First-principles data

LiMg2Ag3 in P-3m1 was studied in PBEsol, where its theoretical density equals 6.194 g/cc, its avg. NN distance r_NN equals 2.777 Å, its length of lattice vector a equals 4.569 Å, its c-axis length equals 5.621 Å, its average distance between Mg and its 8 nearest neighbours equals 2.806 Å and its average distance between Li and its 8 nearest neighbours equals 2.795 Å.
In experiments on AuAl2 (Fm-3m), the volume is 18.00 Å³/atom (diffraction). Within PBEsol, purple gold (AuAl2) is found to have a mean atomic volume of 18.0 Å³ per atom.
Within LDA (VWN), w-AlN (+4.5% biaxial strain in the (0001) plane, other dimensions held) is found to have a conduction-band effective mass of 0.27 m₀.
Within r2SCAN, L12 Ni3Ge (remark: doubtful: the average over energy may be far from the value at the Fermi level itself, and can even change the other way) is found to have a mean density of states in a window of roughly ±0.2 eV centred on E_F of 0.583 states/eV per atom.